Simulation summary

| compound | symmetry | case | expt. | method | remark | result |
|---|---|---|---|---|---|---|
| ordered Ba0.25Sr0.75O | Pm-3m, #221 | (001) in-plane biaxial strain of +2%, no out-of-plane cell relaxation | - | rigid-ion Morse (force field) | - | elastic strain energy 7.507 meV atom⁻¹; ⟨σ_∥⟩ (tension positive) 3.132 GPa |
| BeRb4P2 | R-3m, #166 | - | - | PET-OMat-S (machine-learned potential) | - | elastic tensor component C44 4.84 GPa; polycrystalline Poisson's ratio ν (Hill average) 0.289; v_L (polycrystal) 3.050 km/s; polycrystalline transverse sound velocity 1.663 km/s; θ_D from elastic constants 165.7 K |
| ZnAuHfSc | P4mm, #99 | - | - | HSE06 | - | calculated bandgap energy 0.0 eV |
| CoKO2 | P4/nmm, #129 | - | - | r2SCAN+SOC | not the ground state | highest spin magnetic moment among all atomic sites 2.947 Bohr magnetons; max. abs. orbital moment on a single atom 0.075 Bohr magnetons |
| MgCd2ZnS2O2 | Pm | - | - | TPSS | - | calculated bandgap energy 1.2 eV |
| Sr2AuSb | Fm-3m | - | - | r²SCAN | - | atomic volume 31 Å3/atom |
| PbNb2O6 (lead metaniobate) | C2/m, #12 | - | PbNb2O6 (R3m): volume 13.62 Å³/atom (diffraction) | r²SCAN | - | atomic volume 15 Å3/atom |
| CdCaSi | P4/nmm, #129 | - | - | r²SCAN | - | ρ 4.313 g/cm³; average nearest-neighbor distance 2.894 Å; cell parameter a 4.369 Å; lattice constant c 7.286 Å; mean distance d_avg of the 12 nearest atoms from the Cd site 3.059 Å |